Calculated properties

formula & symmetry & system & experimental value & method & result \\
\hline
FeCo8Ir2 & C2/m & - & - & r2SCAN & average volume of iron atoms by Bader partitioning 10.9 Å^3; average volume of cobalt atoms by Bader partitioning 10.7 Å^3; average volume of iridium atoms by Bader partitioning 16.3 Å^3 \\
V$_4$Rh$_5$Pt$_4$ & I4/m, no. 87 & - & - & r2SCAN & V–Pt nearest-neighbor distance 2.62 angstrom; V–Rh nearest-neighbor distance 2.62 angstrom \\
Sc$_3$Ir$_4$Si$_4$ & Immm, no. 71 & - & - & r2SCAN & elastic constant C$_{11}$ 273 GPa; elastic constant C$_{12}$ 137 GPa; elastic constant C$_{13}$ 132 GPa; elastic constant C$_{22}$ 368 GPa; elastic constant C$_{23}$ 109 GPa; elastic constant C$_{33}$ 373 GPa \\
PaRu$_3$Ga$_2$ & P$\bar{3}$m1, no. 164 & - & - & r2SCAN & main component V$_{zz}$ of the EFG tensor at Ga -1.66 ×10²¹ V/m²; Ga quadrupolar asymmetry parameter η$_Q$ 0.00; abs(C$_Q$) for Ga 6.85 MHz; highest Ga NQR frequency 3.43 MHz \\
CaIr2Ga3 & Cmcm & 193Ir Mössbauer spectrum & - & r2SCAN & Ir isomer shift δ (vs. Ir metal) -0.31 mm/s \\
Li$_7$Co$_3$Mn$_2$O$_{12}$ & C2/m, no. 12 & - & - & r2SCAN+U & Mn–O nearest-neighbor distance 1.90 angstrom; Co–O nearest-neighbor distance 1.92 angstrom; Li–O nearest-neighbor distance 2.02 angstrom \\
Cu$_{4}$ScLa & P6/mmm & - & - & r2SCAN & shear modulus 21.6 GPa; elastic modulus 59.9 GPa; Poisson's coefficient ν 0.38; ρ 6.74 g/cm3; incompressibility K 83.7 GPa; elastic anisotropy index Aᵁ 0.96 \\
BaBiAlS$_4$ & P2$_1$/m, no. 11 & - & - & r2SCAN+rVV10 & calculated volume deformation potential of the minimum direct band gap 2.43 eV; incompressibility K 30.4 GPa \\
BaGeSiS$_4$ & P2$_1$/m, no. 11 & - & - & r2SCAN+rVV10 & DOS effective mass m$_d$* of the conduction band 1.8 m0; N$_c$ at room temperature 6.3e+19 per cm³; energy of the next conduction band above the lowest one 0.27 eV; hole mass 1.4 m0; DOS effective mass m*$_{DOS}$ (holes) 2.8 m0; VB effective density of states at room temperature 1.2e+20 per cm³ \\
Pb$_2$(C$_2$O$_4$)Cl$_2$ & C2/m, no. 12 & - & - & r2SCAN+SOC & valence-band spin splitting 0.00 meV; valence-band linear Rashba/Dresselhaus spin-splitting coefficient 0.00 eV Å; spin splitting of the conduction band 0.00 meV; conduction band spin splitting parameter α$_c$ 0.00 eV Å \\
V$_2$FeGe & Ama2, no. 40 & - & - & r2SCAN & elastic constant C$_{11}$ 327 GPa; elastic constant C$_{12}$ 82.9 GPa; elastic constant C$_{13}$ 91.6 GPa; elastic constant C$_{22}$ 289 GPa; elastic constant C$_{23}$ 142 GPa; elastic constant C$_{33}$ 298 GPa \\
SrPd$_3$AuIn & P$\bar{6}$m2, no. 187 & - & - & r2SCAN & E$_f$ -0.6 eV per atom \\
KZrS$_2$ & R$\bar{3}$m, no. 166 & - & - & r2SCAN & K 3p orbital occupancy per atom 6.0; occupied K 3p band centre relative to E$_F$ -15.58 eV; Zr 4d orbital occupancy per atom 2.8; S 3p orbital occupancy per atom 4.8; occupied S 3p band centre relative to E$_F$ -4.48 eV \\
CsK2(O2)3 & P6/mmm & - & - & r2SCAN & average volume of cesium atoms by Bader partitioning 36.8 Å^3; average volume of potassium atoms by Bader partitioning 19.6 Å^3; average volume of oxygen atoms by Bader partitioning 15.9 Å^3 \\
ordered CdSe$_{0.25}$S$_{0.75}$ & R3m, no. 160 & - & CdSe0.25S0.75 (alloy, P63mc): refractive index = 2.32 (film, transmission) & r2SCAN+rVV10 shifted to the HSE06 gap & static refractive index n(0) 2.35; optical dielectric constant 5.54; 589 nm refractive index 2.57; long-wavelength birefringence 0.000; 589 nm birefringence 0.081; E$_{onset}$ (direct absorption, α = 1/μm) 1.78 eV \\
Ba$_2$Sr$_3$Sb$_3$ & P6$_3$/mcm, no. 193 & - & - & HSE06 & calculated band gap E$_g$ 0.0 eV \\